Relaxed structures from a DFT study of Pd on Zr's site in HfZrO4 (Cmmm)

They can include metastable forms and reference structures, such as a clean host or a free molecule. Learned potentials proposed many of the starting structures, and made any amorphous part.

A periodic cell (Hf24O96PdZr23, charge +2), relaxed in r2SCAN with forces of up to 0.16 eV/Å left:
144
Lattice="-13.71 0 0 -6.855 -6.8707 9.7154 -6.855 6.8707 9.7154" pbc="T T T"
Zr -3.48 -0.017 1.643
Pd -10.23 0.158 1.647
O -15.777 0.001 3.215
Hf -13.691 0.001 3.216
Hf -6.846 0.012 3.225
O -11.575 0.053 3.167
O -8.944 0.061 3.179
O -4.773 -0.02 3.253
O -10.279 -2.15 4.836
O -13.67 -1.318 4.833
O -6.892 -1.326 4.833
Zr -10.285 -0.013 4.826
O -13.681 1.314 4.84
O -3.422 2.092 4.826
Zr -13.698 3.429 4.849
Zr -13.719 -3.433 4.855
Zr -6.861 -3.434 4.858
O -17.126 -2.138 4.863
Zr -17.107 -0.022 4.858
O -6.861 1.316 4.853
O -10.285 2.099 4.866
O -8.938 -0.026 6.45
Hf -17.142 3.43 6.4
Hf -17.138 -3.475 6.464
O -8.195 -3.458 6.495
O -15.055 -3.449 6.471
O -12.352 -3.431 6.469
O -5.507 -3.443 6.461
O -15.777 -0.019 6.47
Hf -13.694 0.004 6.469
O -11.613 -0.012 6.454
Hf -6.853 -0.018 6.464
O -4.762 -0.026 6.463
O -15.058 3.421 6.453
O -12.37 3.448 6.491
Hf -10.287 3.405 6.499
O -8.21 3.432 6.46
O -5.509 3.424 6.474
Hf -10.274 -3.396 6.55
O -17.135 2.081 8.03
O -17.104 4.738 8.032
O -13.721 -5.55 8.085
O -17.171 -4.811 8.126
O -10.283 -4.765 8.101
Zr -6.828 -3.454 8.105
Zr -13.694 -3.427 8.093
O -17.123 -2.146 8.088
O -10.273 -2.109 8.122
O -13.703 -1.315 8.088
O -6.834 -1.344 8.091
Zr -17.13 -0.062 8.078
Zr -10.272 0.009 8.08
O -13.716 1.332 8.088
O -6.872 1.297 8.079
O -10.279 2.106 8.104
Zr -13.734 3.444 8.088
Zr -6.884 3.4 8.078
O -10.285 4.753 8.098
O -6.827 5.528 8.112
O -13.774 5.567 8.102
O -6.752 -5.593 8.163
Hf -17.164 3.326 9.562
Hf -13.707 -6.85 9.732
O -8.185 -3.46 9.71
O -19.191 -3.433 9.72
Hf -17.112 -3.434 9.709
O -15.042 -3.424 9.703
O -12.353 -3.434 9.711
Hf -10.272 -3.448 9.735
O -18.468 0.02 9.707
O -15.796 0.022 9.712
Hf -13.698 0.008 9.71
O -11.621 0.004 9.702
O -8.925 -0.008 9.7
Hf -6.85 -0.02 9.705
O -19.236 3.346 9.676
O -12.387 3.441 9.706
Hf -10.298 3.435 9.724
O -8.211 3.438 9.716
O -15.105 3.481 9.731
O -8.967 6.845 9.719
Hf -7.007 6.803 9.733
O -15.813 -6.772 9.788
O -18.35 6.337 9.928
O -17.754 5.248 10.689
O -20.504 -5.581 11.281
O -13.672 -5.535 11.338
O -10.281 -4.779 11.325
Zr -20.543 -3.445 11.33
Zr -13.702 -3.421 11.332
O -17.129 -2.111 11.34
O -10.268 -2.118 11.328
O -20.543 -1.335 11.331
O -13.709 -1.31 11.332
Zr -17.139 0.002 11.322
Zr -10.262 -0.003 11.306
O -20.562 1.304 11.33
O -13.715 1.332 11.331
O -10.286 2.107 11.33
O -17.141 2.233 11.322
Zr -20.565 3.402 11.323
Zr -13.719 3.441 11.329
O -10.297 4.752 11.34
O -20.606 5.518 11.344
O -13.711 5.557 11.33
O -17.064 -4.742 11.361
O -21.895 -3.46 12.94
Hf -10.271 -3.452 12.926
O -12.353 -3.435 12.947
O -15.788 0.039 12.945
Hf -13.699 0.005 12.95
O -11.624 0.002 12.93
O -21.907 3.41 12.949
O -19.19 3.446 12.941
Hf -10.286 3.421 12.949
O -15.107 3.469 12.934
O -19.201 -3.44 12.95
Hf -17.122 -3.447 12.979
O -15.044 -3.41 12.959
O -22.641 -0.004 12.951
Hf -20.558 -0.01 12.95
O -18.454 0.037 12.962
O -12.38 3.43 12.954
Hf -17.152 3.233 13.135
O -10.28 -2.118 14.539
Zr -10.312 -0.008 14.526
Zr -13.698 -3.438 14.565
O -17.128 -2.133 14.587
O -20.543 -1.327 14.567
O -13.685 -1.314 14.579
Zr -17.087 -0.088 14.577
O -20.542 1.322 14.566
O -13.697 1.32 14.584
O -10.288 2.092 14.567
O -17.126 2.056 14.662
O -22.612 -0.007 16.148
Hf -20.515 0.002 16.177
O -18.463 -0.028 16.18
O -15.762 -0.012 16.217
Hf -13.662 -0.008 16.206
O -11.574 -0.017 16.232
Zr -23.809 -0.035 17.734
Zr -17.163 -0.01 17.794
O -18.492 -0.005 19.422

A periodic cell (Hf24O96PdZr23, charge -4), relaxed in r2SCAN with forces of up to 0.11 eV/Å left:
144
Lattice="-13.71 0 0 -6.855 -6.8707 9.7154 -6.855 6.8707 9.7154" pbc="T T T"
Hf -6.891 0.006 0.014
O -4.76 -0.001 0.012
Hf -0.006 -0.001 0.001
Zr -3.413 -0.002 1.621
Pd -11.1 -0.666 2.247
Hf -13.695 0 3.228
Hf -6.854 0.005 3.238
O -4.731 -0.005 3.249
O -15.804 0.008 3.256
O -8.746 0.087 3.519
O -11.864 0.647 3.584
Zr -10.302 0.01 4.717
Zr -6.865 -3.425 4.862
O -3.44 -2.127 4.865
O -13.69 -1.334 4.851
O -6.767 -1.343 4.889
Zr -17.132 -0.005 4.866
O -13.942 1.346 4.933
O -6.733 1.349 4.902
O -3.429 2.113 4.861
O -10.173 2.165 4.922
Zr -13.747 3.409 4.864
Zr -6.868 3.425 4.866
O -10.271 -2.109 4.958
Hf -17.148 -3.453 6.518
Hf -10.288 -3.469 6.455
O -5.518 -3.457 6.489
O -15.062 -3.443 6.484
O -12.374 -3.433 6.475
O -8.203 -3.437 6.482
O -15.8 -0.075 6.503
Hf -13.704 0.003 6.47
O -11.657 0.019 6.506
O -8.921 0.004 6.508
Hf -6.877 0.001 6.469
O -4.773 -0.022 6.492
Hf -17.14 3.443 6.491
O -12.366 3.401 6.452
O -8.191 3.45 6.495
O -15.062 3.487 6.51
Hf -10.276 3.467 6.452
O -5.511 3.465 6.486
Zr -10.29 0.004 8.044
O -17.143 2.059 8.03
O -13.644 -5.533 8.078
O -6.923 -5.535 8.083
O -17.156 -4.768 8.095
O -10.297 -4.757 8.119
Zr -13.707 -3.442 8.102
Zr -6.863 -3.441 8.102
O -17.154 -2.134 8.103
O -10.297 -2.116 8.099
O -13.722 -1.328 8.112
O -6.852 -1.326 8.107
Zr -17.151 -0.057 8.094
O -13.712 1.32 8.095
O -6.848 1.326 8.103
O -10.298 2.124 8.101
Zr -13.68 3.44 8.093
Zr -6.847 3.443 8.1
O -17.156 4.704 8.107
O -10.3 4.764 8.119
O -13.63 5.53 8.088
O -6.931 5.535 8.081
O -19.239 -3.444 9.717
O -15.052 -3.44 9.707
O -12.37 -3.419 9.728
Hf -10.292 -3.423 9.709
O -8.213 -3.411 9.721
O -18.5 0.007 9.726
O -15.795 0.011 9.723
Hf -13.714 0.005 9.714
O -11.639 0.007 9.725
O -8.946 -0.001 9.72
Hf -6.871 0.002 9.716
Hf -17.131 3.332 9.711
O -19.234 3.416 9.732
O -15.035 3.354 9.677
O -12.369 3.429 9.743
Hf -10.293 3.428 9.713
O -8.215 3.403 9.707
Hf -17.145 -3.53 9.783
O -16.985 4.628 11.174
O -20.652 -5.536 11.317
O -13.665 -5.535 11.34
O -10.288 -4.75 11.336
O -17.133 -4.682 11.35
Zr -20.562 -3.448 11.341
Zr -13.742 -3.444 11.342
O -17.147 -2.097 11.347
O -10.295 -2.11 11.342
O -20.579 -1.325 11.334
O -13.717 -1.322 11.334
Zr -17.147 -0.009 11.348
Zr -10.291 0.001 11.343
O -20.599 1.317 11.342
O -13.723 1.326 11.346
O -10.286 2.111 11.344
Zr -20.597 3.439 11.336
Zr -13.766 3.447 11.339
O -10.281 4.747 11.344
O -20.737 5.521 11.313
O -13.694 5.54 11.338
O -17.155 2.082 11.376
Hf -17.161 -3.532 12.932
O -21.931 -3.417 12.943
O -12.381 3.413 12.943
Hf -17.177 3.626 12.914
O -19.253 -3.403 12.978
O -15.051 -3.419 12.967
O -12.373 -3.419 12.952
Hf -10.298 -3.442 12.959
O -22.66 -0.004 12.964
Hf -20.583 -0.013 12.964
O -18.508 -0.006 12.958
O -15.791 -0.006 12.959
Hf -13.714 -0.003 12.96
O -11.639 -0.001 12.96
O -21.932 3.416 12.972
O -19.251 3.402 12.951
Hf -10.304 3.433 12.972
O -15.069 3.477 12.977
O -17.151 2.136 14.55
O -17.152 -2.084 14.586
O -10.291 -2.118 14.568
O -20.588 -1.328 14.58
O -13.719 -1.323 14.575
Zr -24.006 -0.003 14.641
Zr -17.149 0.024 14.575
O -20.578 1.318 14.577
O -13.723 1.326 14.57
O -10.298 2.108 14.581
Zr -20.573 3.427 14.579
O -22.649 -0.014 16.192
Hf -20.597 -0.01 16.207
O -18.5 0.014 16.177
O -15.808 0.016 16.189
Hf -13.711 0 16.201
O -11.658 -0.012 16.187
Zr -17.171 0.001 17.821
Zr -24.008 -0.041 17.992
O -22.524 0.013 19.247
O -25.475 -0.029 19.308
O -15.831 0.011 19.409

A periodic cell (Hf24O96PdZr23, charge -3, atomic moments summing to 1 μB), relaxed in r2SCAN:
144
Lattice="-13.71 0 0 -6.855 -6.8707 9.7154 -6.855 6.8707 9.7154" pbc="T T T"
Hf -6.867 0 0.009
Pd -10.282 0 1.618
Zr -3.427 0 1.619
O -15.804 0 3.244
Hf -13.697 0 3.229
Hf -6.821 0 3.245
O -4.724 0 3.251
O -11.74 0.001 3.38
O -8.716 -0.001 3.599
Zr -10.293 0 4.749
Zr -13.714 -3.429 4.857
Zr -6.836 -3.426 4.861
O -17.135 -2.117 4.86
O -10.305 -2.129 4.863
O -13.764 -1.334 4.874
O -6.715 -1.347 4.896
Zr -17.127 0 4.866
O -13.765 1.334 4.874
O -6.715 1.347 4.896
O -17.134 2.117 4.86
O -10.304 2.129 4.863
Zr -13.714 3.429 4.857
Zr -6.835 3.426 4.861
O -5.507 -3.475 6.497
Hf -17.137 -3.433 6.5
O -15.053 -3.447 6.482
O -12.366 -3.424 6.472
Hf -10.283 -3.437 6.454
O -8.203 -3.396 6.457
O -15.783 0 6.493
Hf -13.695 0 6.474
O -11.639 0 6.503
O -8.916 0 6.513
Hf -6.863 0 6.468
O -4.757 0 6.498
Hf -17.137 3.433 6.5
O -15.054 3.447 6.482
O -12.366 3.424 6.472
Hf -10.283 3.438 6.453
O -8.204 3.396 6.457
O -5.507 3.475 6.497
O -13.655 -5.537 8.079
O -6.994 -5.523 8.057
O -10.285 -4.754 8.093
O -17.115 -4.742 8.091
Zr -13.706 -3.442 8.096
Zr -6.874 -3.445 8.093
O -17.136 -2.106 8.09
O -10.285 -2.117 8.097
O -13.711 -1.326 8.102
O -6.846 -1.325 8.102
Zr -17.136 0 8.097
Zr -10.277 0 8.058
O -13.712 1.326 8.102
O -6.846 1.325 8.102
O -17.135 2.106 8.091
O -10.285 2.117 8.097
Zr -13.706 3.442 8.096
Zr -6.875 3.445 8.093
O -17.116 4.742 8.091
O -10.285 4.754 8.093
O -13.654 5.537 8.079
O -6.994 5.523 8.057
Hf -17.139 -3.476 9.744
O -19.232 -3.443 9.7
O -15.046 -3.431 9.71
O -12.363 -3.428 9.722
Hf -10.285 -3.434 9.709
O -8.208 -3.419 9.725
O -18.487 0 9.719
O -15.782 0 9.722
Hf -13.705 0 9.717
O -11.629 0 9.721
O -8.934 0 9.72
Hf -6.857 0 9.707
O -19.232 3.442 9.7
O -15.046 3.432 9.71
O -12.363 3.428 9.722
Hf -10.286 3.434 9.709
O -8.208 3.419 9.725
Hf -17.14 3.476 9.744
O -20.605 -5.542 11.327
O -13.67 -5.542 11.342
O -10.282 -4.752 11.334
O -17.137 -4.678 11.334
Zr -20.552 -3.443 11.332
Zr -13.723 -3.444 11.337
O -17.138 -2.092 11.335
O -10.283 -2.113 11.335
O -20.563 -1.325 11.333
O -13.711 -1.325 11.336
Zr -17.137 0 11.334
Zr -10.282 0 11.335
O -20.564 1.325 11.333
O -13.712 1.325 11.336
O -17.137 2.092 11.335
O -10.282 2.113 11.334
Zr -20.552 3.443 11.332
Zr -13.723 3.444 11.337
O -17.138 4.678 11.334
O -10.283 4.752 11.335
O -20.604 5.542 11.327
O -13.67 5.542 11.342
Hf -17.136 -3.477 12.925
O -21.912 -3.427 12.947
O -12.357 -3.42 12.943
O -22.645 0 12.948
O -18.493 0 12.946
O -11.631 0 12.949
O -21.912 3.428 12.947
O -12.357 3.419 12.943
Hf -17.136 3.477 12.925
O -19.229 -3.432 12.959
O -15.044 -3.443 12.969
Hf -10.28 -3.434 12.96
Hf -20.57 0 12.952
O -15.787 0 12.95
Hf -13.708 0 12.962
O -19.229 3.431 12.959
O -15.043 3.444 12.969
Hf -10.28 3.434 12.96
O -23.99 -2.117 14.572
O -17.14 -2.106 14.578
O -20.563 -1.326 14.567
O -13.718 -1.325 14.567
Zr -23.997 0 14.611
Zr -17.138 0 14.572
O -20.564 1.326 14.567
O -13.719 1.325 14.567
O -23.99 2.117 14.572
O -17.139 2.106 14.578
O -22.636 0 16.166
Hf -20.58 0 16.195
O -18.492 0 16.175
O -15.808 0 16.17
Hf -13.702 0 16.201
O -11.649 0 16.156
Zr -17.148 0 17.803
Zr -23.981 0 17.921
O -25.559 0 19.071
O -22.534 0 19.289
O -18.47 0 19.424
O -15.84 0 19.417
Hf -13.743 0 19.424

A periodic cell (Hf24O96PdZr23, charge -1, atomic moments summing to 1 μB), relaxed in r2SCAN with forces of up to 0.13 eV/Å left:
144
Lattice="-13.71 0 0 -6.855 -6.8707 9.7154 -6.855 6.8707 9.7154" pbc="T T T"
Hf -6.884 0 0.024
O -4.788 0 0.005
O -8.956 0 0.062
Pd -10.282 0 1.619
Zr -3.427 0 1.619
O -15.777 0 3.233
Hf -13.68 0 3.215
O -11.609 0 3.176
Hf -6.844 0 3.248
O -4.741 0 3.248
O -8.85 0 3.346
O -13.684 -1.322 4.848
Zr -10.26 0 4.789
O -13.684 1.322 4.849
Zr -13.706 -3.436 4.857
Zr -6.846 -3.433 4.859
O -17.128 -2.114 4.857
O -10.296 -2.117 4.862
O -6.805 -1.331 4.876
Zr -17.115 0 4.854
O -6.805 1.331 4.876
O -17.128 2.113 4.857
O -10.295 2.117 4.862
Zr -13.706 3.436 4.857
Zr -6.846 3.433 4.859
Hf -17.136 -3.429 6.485
O -15.053 -3.426 6.475
O -12.366 -3.445 6.479
Hf -10.284 -3.441 6.469
O -8.203 -3.428 6.468
O -5.507 -3.443 6.486
O -15.772 0 6.479
Hf -13.686 0 6.47
O -11.62 0 6.471
O -8.924 0 6.465
Hf -6.846 0 6.48
O -4.757 0 6.479
Hf -17.136 3.429 6.485
O -15.053 3.426 6.475
O -12.366 3.445 6.479
Hf -10.284 3.441 6.469
O -8.203 3.428 6.468
O -5.507 3.443 6.486
O -13.736 -5.549 8.106
O -6.905 -5.54 8.078
O -17.124 -4.754 8.092
O -10.291 -4.757 8.097
Zr -13.713 -3.435 8.098
Zr -6.864 -3.438 8.095
O -17.134 -2.112 8.101
O -10.281 -2.114 8.09
O -13.703 -1.323 8.094
O -6.851 -1.324 8.1
Zr -17.128 0 8.095
Zr -10.275 0 8.071
O -13.704 1.323 8.094
O -6.851 1.324 8.1
O -17.134 2.113 8.101
O -10.281 2.114 8.09
Zr -13.713 3.435 8.098
Zr -6.864 3.438 8.095
O -17.125 4.754 8.092
O -10.291 4.757 8.097
O -13.735 5.549 8.106
O -6.905 5.54 8.078
Hf -17.138 -3.469 9.727
O -19.226 -3.438 9.709
O -15.05 -3.429 9.716
O -12.365 -3.431 9.714
Hf -10.285 -3.431 9.712
O -8.205 -3.428 9.716
O -18.481 0 9.716
O -15.785 0 9.72
Hf -13.701 0 9.713
O -11.624 0 9.71
O -8.935 0 9.712
Hf -6.856 0 9.716
O -19.226 3.438 9.709
O -15.05 3.43 9.716
O -12.365 3.431 9.714
Hf -10.285 3.431 9.712
O -8.205 3.428 9.716
Hf -17.138 3.469 9.728
O -20.587 -5.544 11.328
O -13.687 -5.544 11.342
O -17.137 -4.767 11.335
O -10.282 -4.752 11.335
Zr -20.563 -3.439 11.333
Zr -13.712 -3.439 11.336
O -17.137 -2.123 11.335
O -10.282 -2.111 11.335
O -20.568 -1.322 11.335
O -13.707 -1.322 11.334
Zr -17.137 0 11.335
Zr -10.282 0 11.334
O -20.568 1.322 11.335
O -13.707 1.322 11.334
O -17.137 2.123 11.335
O -10.282 2.111 11.335
Zr -20.563 3.439 11.333
Zr -13.712 3.439 11.336
O -17.137 4.767 11.335
O -10.282 4.752 11.335
O -20.587 5.544 11.328
O -13.687 5.544 11.342
Hf -17.136 -3.469 12.942
O -18.49 0 12.949
Hf -17.136 3.469 12.942
O -21.91 -3.431 12.956
O -19.225 -3.43 12.954
O -15.049 -3.438 12.961
O -12.36 -3.428 12.953
Hf -10.28 -3.431 12.957
O -22.651 0 12.959
Hf -20.573 0 12.956
O -15.794 0 12.954
Hf -13.709 0 12.954
O -11.63 0 12.957
O -21.91 3.431 12.956
O -19.225 3.429 12.954
O -15.049 3.438 12.961
O -12.36 3.428 12.953
Hf -10.28 3.431 12.957
O -23.994 -2.114 14.579
O -17.141 -2.113 14.569
O -20.571 -1.323 14.575
O -13.713 -1.324 14.569
Zr -24 0 14.598
Zr -17.147 0 14.575
O -20.572 1.323 14.575
O -13.713 1.324 14.569
O -23.993 2.114 14.579
O -17.14 2.113 14.569
O -22.655 0 16.199
Hf -20.589 0 16.2
O -18.503 0 16.191
O -15.808 0 16.19
Hf -13.719 0 16.19
O -11.641 0 16.204
Zr -17.159 0 17.815
Zr -24.015 0 17.88
O -25.425 0 19.323
O -15.824 0 19.422
Hf -13.72 0 19.422

A periodic cell (Hf24O96PdZr23, charge +1, atomic moments summing to 0.9 μB), relaxed in r2SCAN with forces of up to 0.10 eV/Å left:
144
Lattice="-13.71 0 0 -6.855 -6.8707 9.7154 -6.855 6.8707 9.7154" pbc="T T T"
Hf -13.707 0 0.014
Hf -6.857 0 0.016
O -4.779 0 0
O -2.078 -0.001 0
O -11.605 0 0.079
O -8.963 -0.001 0.084
Pd -10.281 0 1.619
Zr -3.427 0 1.619
O -15.786 0 3.239
Hf -13.708 0 3.224
O -11.602 0.001 3.155
O -8.96 0 3.161
Hf -6.858 0 3.225
O -4.777 0.001 3.239
O -13.682 -1.32 4.845
O -6.88 -1.32 4.846
Zr -10.278 -0.001 4.822
O -13.683 1.321 4.845
O -6.88 1.321 4.846
O -10.285 -2.103 4.861
O -3.428 -2.112 4.857
Zr -3.428 0 4.859
O -10.283 2.103 4.861
O -3.427 2.112 4.857
O -11.623 0.001 6.448
O -8.941 0 6.448
Hf -17.138 -3.43 6.476
O -15.056 -3.427 6.475
O -12.364 -3.444 6.48
Hf -10.282 -3.44 6.478
O -8.201 -3.442 6.479
O -5.508 -3.429 6.475
O -15.788 0 6.476
Hf -13.702 0 6.47
Hf -6.86 0 6.471
O -4.776 0.001 6.477
Hf -17.138 3.43 6.476
O -15.057 3.429 6.475
O -12.363 3.443 6.479
Hf -10.282 3.441 6.478
O -8.202 3.443 6.479
O -5.508 3.428 6.475
O -13.738 -5.551 8.11
O -6.83 -5.551 8.109
O -17.135 -4.768 8.093
O -10.282 -4.759 8.097
Zr -13.713 -3.432 8.098
Zr -6.853 -3.433 8.097
O -17.138 -2.121 8.11
O -10.284 -2.113 8.092
O -13.705 -1.32 8.091
O -6.858 -1.321 8.091
Zr -17.137 0 8.1
Zr -10.284 0 8.079
O -13.706 1.321 8.091
O -6.859 1.321 8.091
O -17.137 2.122 8.11
O -10.282 2.113 8.091
Zr -13.713 3.432 8.098
Zr -6.853 3.432 8.098
O -17.137 4.768 8.093
O -10.283 4.759 8.097
O -13.736 5.55 8.109
O -6.83 5.55 8.108
Hf -17.138 -3.465 9.712
O -19.218 -3.437 9.715
O -15.057 -3.435 9.715
O -12.364 -3.434 9.714
Hf -10.283 -3.433 9.716
O -8.201 -3.432 9.714
O -18.483 0.001 9.72
O -15.792 0 9.72
Hf -13.705 0 9.714
O -11.625 0.001 9.707
O -8.94 0 9.707
Hf -6.86 0 9.714
O -19.218 3.437 9.715
O -15.056 3.437 9.716
O -12.364 3.433 9.714
Hf -10.283 3.433 9.717
O -8.201 3.434 9.714
Hf -17.137 3.466 9.713
O -20.583 -5.546 11.335
O -13.693 -5.546 11.335
O -17.137 -4.835 11.335
O -10.282 -4.758 11.335
Zr -20.562 -3.431 11.334
Zr -13.713 -3.431 11.334
O -17.138 -2.15 11.335
O -10.283 -2.111 11.335
O -20.568 -1.321 11.335
O -13.706 -1.321 11.335
Zr -17.137 0 11.335
Zr -10.282 0 11.335
O -20.569 1.321 11.335
O -13.707 1.321 11.335
O -10.282 2.112 11.335
O -17.137 2.151 11.335
Zr -20.562 3.431 11.335
Zr -13.713 3.431 11.336
O -17.138 4.835 11.335
O -10.283 4.759 11.335
O -20.582 5.546 11.335
O -13.691 5.546 11.335
O -18.483 0 12.95
O -15.792 -0.001 12.95
Hf -17.137 -3.465 12.957
O -21.911 -3.433 12.955
O -19.218 -3.437 12.954
O -15.057 -3.437 12.954
O -12.364 -3.434 12.955
Hf -10.282 -3.433 12.953
O -22.65 -0.001 12.962
Hf -20.57 0 12.955
Hf -13.705 0 12.956
O -11.625 0.001 12.963
O -21.91 3.434 12.955
O -19.218 3.436 12.954
O -15.057 3.438 12.955
O -12.364 3.433 12.955
Hf -10.282 3.433 12.953
Hf -17.137 3.466 12.957
Zr -20.562 -3.432 14.571
Zr -13.713 -3.432 14.571
O -23.993 -2.113 14.578
O -17.138 -2.122 14.56
O -20.569 -1.321 14.578
O -13.706 -1.321 14.578
Zr -23.991 0.001 14.591
Zr -17.138 0.001 14.569
O -20.57 1.321 14.578
O -13.707 1.321 14.579
O -23.991 2.113 14.578
O -17.137 2.122 14.56
Zr -20.562 3.432 14.572
Zr -13.712 3.433 14.572
O -22.652 -0.001 16.222
Hf -20.573 0 16.199
O -18.487 0 16.194
O -15.789 0 16.193
Hf -13.705 0.001 16.2
O -11.624 0.001 16.222
Zr -23.997 0.002 17.847
Zr -17.137 0.001 17.811

A periodic cell (Hf12O48PdZr11, charge +2), relaxed in HSE06 with forces of up to 0.49 eV/Å left:
72
Lattice="6.855 -6.8707 0 -6.855 -6.8707 0 0 0 -9.7154" pbc="T T T"
O -1.373 -10.271 -9.686
O 1.337 -10.282 -9.706
Hf 3.435 -10.296 -9.7
Hf -0.004 -6.852 -9.69
O 4.724 -6.857 -9.7
Hf 6.694 -6.909 -9.688
O -1.334 -3.401 -9.712
O -2.116 -6.756 -9.624
O -4.607 -7.373 -9.466
O -4.026 -8.444 -8.721
O 0.045 -12.416 -8.138
Zr 0.011 -10.293 -8.09
O 3.413 -8.97 -8.072
O 0.022 -8.188 -8.089
Zr 3.363 -6.885 -8.066
Pd -3.365 -6.698 -8.066
O 0.046 -5.525 -8.082
O -3.356 -4.751 -8.062
O 3.418 -4.665 -8.104
Zr 0.006 -3.437 -8.093
O -0.046 -1.328 -8.076
O -4.699 -6.789 -6.565
O -1.375 -10.285 -6.496
O 1.332 -10.302 -6.465
Hf 0.008 -6.85 -6.481
Hf -6.825 -6.844 -6.49
O -2.104 -6.798 -6.541
O 4.775 -6.817 -6.492
O -1.322 -3.419 -6.461
O 1.375 -3.409 -6.484
O 2.117 -6.84 -6.442
Hf -3.419 -3.451 -6.444
Hf 3.423 -3.639 -6.32
Zr 0 -10.292 -4.851
O -3.422 -9 -4.908
O -0.018 -8.188 -4.87
Zr -3.457 -6.877 -4.927
O 0.018 -5.53 -4.853
Zr 0 -3.415 -4.856
O 0.063 -1.297 -4.861
O 0.038 -12.405 -4.849
O 3.445 -9.005 -4.827
Zr 3.512 -6.962 -4.84
O -3.437 -4.784 -4.84
O 3.437 -4.817 -4.791
O -2.065 -6.882 -3.289
O -1.334 -10.322 -3.229
O 1.325 -10.284 -3.223
Hf -3.427 -10.244 -3.231
Hf -6.787 -6.856 -3.216
O -4.688 -6.885 -3.21
Hf 0.054 -6.866 -3.249
O 2.123 -6.906 -3.247
O 4.798 -6.886 -3.207
Hf -3.437 -3.491 -3.215
O -1.343 -3.437 -3.244
O 1.343 -3.421 -3.232
Zr -3.229 -6.881 -1.696
O 3.424 -4.771 -1.653
Zr -0.004 -10.296 -1.602
O -3.383 -8.97 -1.641
O 3.437 -8.997 -1.608
O -0.05 -8.184 -1.601
Zr 3.406 -6.922 -1.639
O -0.043 -5.55 -1.628
O -3.467 -4.811 -1.571
Zr -0.015 -3.442 -1.623
O 0.033 -1.321 -1.594
O 0.083 -12.429 -1.548
Hf 3.408 -3.533 -0.107
O 2.094 -6.843 -0.001
O 1.326 -3.497 -0.027

A periodic cell (Hf12O48PdZr11, charge +1, net moment 1 μB), relaxed in HSE06 with forces of up to 0.15 eV/Å left:
72
Lattice="6.855 -6.8707 0 -6.855 -6.8707 0 0 0 -9.7154" pbc="T T T"
Hf -3.428 -10.279 -9.712
O -1.334 -10.319 -9.705
O 1.334 -10.324 -9.714
Hf -0.008 -6.878 -9.694
O 4.761 -6.878 -9.682
Hf -3.428 -3.478 -9.712
O -1.334 -3.438 -9.705
O 1.334 -3.434 -9.713
Hf 0.005 -0.008 -9.687
O -4.73 -6.879 -9.62
O -2.139 -6.879 -9.599
O -0.004 -12.424 -8.07
Zr 0.007 -10.309 -8.091
O 3.415 -9.015 -8.094
O -3.421 -8.898 -8.09
O 0.02 -8.208 -8.088
Pd -3.417 -6.879 -8.093
Zr 3.358 -6.879 -8.104
O 0.02 -5.549 -8.088
O -3.422 -4.859 -8.09
O 3.415 -4.742 -8.094
Zr 0.007 -3.449 -8.091
O -0.004 -1.333 -8.07
O -4.711 -6.879 -6.621
Hf -3.419 -10.293 -6.476
O -1.331 -10.316 -6.469
O 1.34 -10.315 -6.47
O -2.137 -6.879 -6.542
Hf -0.024 -6.878 -6.484
O 2.071 -6.879 -6.462
O 4.715 -6.878 -6.479
Hf 6.703 -6.879 -6.478
Hf -3.419 -3.464 -6.476
O -1.331 -3.441 -6.47
O 1.34 -3.443 -6.47
O 0.043 -12.432 -4.877
Zr 0.006 -10.31 -4.855
O -3.451 -8.954 -4.866
O 3.426 -8.993 -4.862
O -3.451 -4.803 -4.866
O 3.426 -4.764 -4.862
Zr 0.006 -3.448 -4.855
O 0.042 -1.325 -4.877
O -0.045 -8.198 -4.849
Zr -3.289 -6.879 -4.772
Zr 3.389 -6.879 -4.84
O -0.045 -5.559 -4.849
O -1.337 -10.329 -3.24
O 1.334 -10.299 -3.231
Hf 3.425 -10.304 -3.23
Hf -6.82 -6.878 -3.236
O -4.722 -6.879 -3.231
O -2.082 -6.879 -3.185
Hf 0.026 -6.879 -3.214
O 2.101 -6.879 -3.217
O 4.776 -6.879 -3.246
O 1.333 -3.459 -3.231
Hf 3.425 -3.453 -3.23
O -1.337 -3.428 -3.24
O 0.034 -12.432 -1.604
Zr -0.007 -10.318 -1.61
O -3.421 -8.971 -1.619
O 3.434 -8.993 -1.609
O -0.033 -8.204 -1.598
Zr -3.471 -6.879 -1.553
Zr 3.478 -6.879 -1.608
O -0.033 -5.553 -1.598
O -3.421 -4.786 -1.619
O 3.434 -4.764 -1.609
Zr -0.007 -3.439 -1.61
O 0.034 -1.325 -1.604
O 2.087 -6.878 -0.011
